First-principles data

1. Ni8CO in P4/mmm, +3% uniaxial strain along [001], other dimensions held: GGA-PBEsol density of states within about 0.2 eV of the Fermi energy 1.387 states/eV per atom, spin polarization near the Fermi level -46.37 %, largest local magnetic moment (spin contribution) 0.672 Bohr magnetons, energy difference ΔE with respect to the unstrained lattice 9.889 meV atom⁻¹, axial stress under uniaxial loading (tensile positive) 9.703 GPa
2. Co3 Fe5 Ni2 in Cmmm, biaxial ε∥ = +2%, (001) plane: GGA-PBEsol unit-cell edge length a 3.634 Å, length of lattice vector b 18.24 Å, cell length c 3.272 Å, density 8.780 g cm⁻³, average nearest-neighbor distance 2.441 Å, minimum distance from Co to its nearest neighbors 2.434 Å
3. ordered Ge₀.₂₅Sn₀.₅Si₀.₂₅O₂ in Cmm2: GGA-PBEsol density 6.240 g cm⁻³, average nearest-neighbor distance 1.874 Å, unit-cell edge length a 6.408 Å, length of lattice vector b 6.423 Å, cell length c 6.027 Å, mean bond length between the Ge site and its 6 nearest neighbours 1.918 Å
4. Ba2 Mn1 Mo1 O6 in Fm-3m, biaxial ε∥ = +4.5%, (001) plane: rSCAN calculated bandgap energy 0.00 eV
5. Nb1 Si4 Ti3 in Pmmm: PET-MAD-S 1.6 (machine-learned potential) atomic volume 14.8 A^3/atom
6. moschelite (HgI), uniaxial strain ∥ [100]: +0.75%: BLYP+D3(BJ) calculated bandgap energy 0.29 eV [measured: HgI (I4/mmm): band gap 2.37 eV (at 300 K, by optical absorption, on a single crystal)]
7. EuPrPt8C2 in P6/mmm: PBE+U unit-cell edge length a 5.552 Å, cell length c 7.529 Å
8. MgZnSi2O6 in R3: revPBE calculated bandgap energy 4.51 eV
9. In1 Se1, 2D sheet, in-plane εxx = εyy = -1.5%: PET-OMat-S (machine-learned potential) energy difference ΔE with respect to the unstrained lattice 3.259 meV atom⁻¹, mean in-plane 2D stress (positive = tensile) -0.988 N/m
10. Mg1 O4 Ti2 in Fd-3m, external pressure of 2.5 GPa: SCAN calculated bandgap energy 0.00 eV
11. C1 N1 Nb2 in Imm2, biaxial ε∥ = +1.5%, (001) plane: GGA-PBE density of states within about 0.2 eV of the Fermi energy 0.544 states/eV per atom, ⟨vF⟩ 3.276 10⁵ m/s, energy difference ΔE with respect to the unstrained lattice 9.887 meV atom⁻¹, half-trace of the in-plane stress tensor (compression negative) 9.349 GPa
12. ordered AlP₀.₅As₀.₅ in Cm, uniaxial strain ∥ [100]: +1%: GGA-PBE calculated bandgap energy 1.48 eV
13. B2 N1 P1, 2D sheet, in-plane εxx = εyy = +1.5%: HSE03 calculated bandgap energy 2.62 eV
14. GeBi2Sb2Se7 in P-3m1: rev-vdW-DF2 density 6.571 g cm⁻³, average nearest-neighbor distance 2.850 Å, unit-cell edge length a 4.089 Å, cell length c 22.45 Å, avg. 1NN shell distance (Se site) 2.920 Å
15. Li2TaPO6 in R3: PET-OMat-S (machine-learned potential) minimum optical phonon frequency ω_min at the Γ point (imaginary modes negative) 171.3 cm-1
16. CaSnO3 in R3m, at 8 GPa: HSE06@PBE calculated minimum direct band gap 5.333 eV
17. YLuTa2O8 in P2: GGA-PBEsol mh* (harmonic average over directions) 2.767 m0
18. Co3 Fe2 Pt3 in P-4m2: GGA-PBE heat of formation -0.14 eV atom⁻¹
19. Al1 B4 N1 P4 in R3m: r²SCAN mh* (harmonic average over directions) 0.400 m0
20. A7 Sb, biaxial ε∥ = +2%, (0001) plane: GGA-PBEsol (remark: without LO-TO splitting) highest optical phonon frequency at Γ 130 cm-1 [measured: unstrained Sb (rhombohedral beta-phase (grey arsenic type), R-3m): highest zone-centre phonon 149.2 cm⁻¹ (Raman spectroscopy)]
21. GaTe, sheet: MS2 mh* (harmonic average over directions) 2.299 m0
22. Ge1 O1 V2 in Cmmm: GGA-PBE heat of formation -0.73 eV atom⁻¹
23. WS3 in P4/ncc: GGA-PBEsol atomic volume 24.1 A^3/atom
24. O2 Si1 in Ima2, biaxial ε∥ = -1.6%, (001) plane: GGA-PBEsol (remark: doubtful) mh* (harmonic average over directions) 3.464 m0
25. ordered ZnS₀.₅Se₀.₅ in P3m1, external pressure of 2 GPa: GGA-PBE unit-cell edge length a 3.908 Å, cell length c 12.81 Å, density 4.738 g cm⁻³, average nearest-neighbor distance 2.375 Å, minimum distance from Se to its nearest neighbors 2.424 Å, first-shell Se bond distance (max.) 2.462 Å
26. Pd1 Pt3 Si2 in Amm2, +2% biaxial strain in (010), no Poisson relaxation: WC density of states within about 0.4 eV of the Fermi energy 0.196 states/eV per atom
27. ordered Mg₀.₅Zn₀.₅Se in R-3m: r²SCAN (remark: without LO-TO splitting) highest optical phonon frequency at Γ 274 cm-1
28. La1 O6 Sc2 Y1 in P-3m1: DFT-LDA calculated minimum direct band gap 3.189 eV
29. I1 K1 in Fm-3m: SCAN compression modulus 13 GPa [measured: bulk modulus 11.7 GPa (rocksalt, 293 K)]
30. Ga2 Sb1 Ti2 Y1 in P4mm, external pressure of 2 GPa: DFT-LDA density of states within about 0.2 eV of the Fermi energy 0.630 states/eV per atom
31. In1 Ni1 Zn1 Zr2 in Cmmm, external pressure of 5 GPa: GGA-PBE unit-cell edge length a 10.12 Å, length of lattice vector b 10.25 Å, cell length c 3.413 Å, density 7.904 g cm⁻³, average nearest-neighbor distance 2.606 Å, minimum distance from Zr to its nearest neighbors 2.570 Å
32. hcp Cd: AM05 minimum optical phonon frequency ω_min at the Γ point (imaginary modes negative) 37.85 cm-1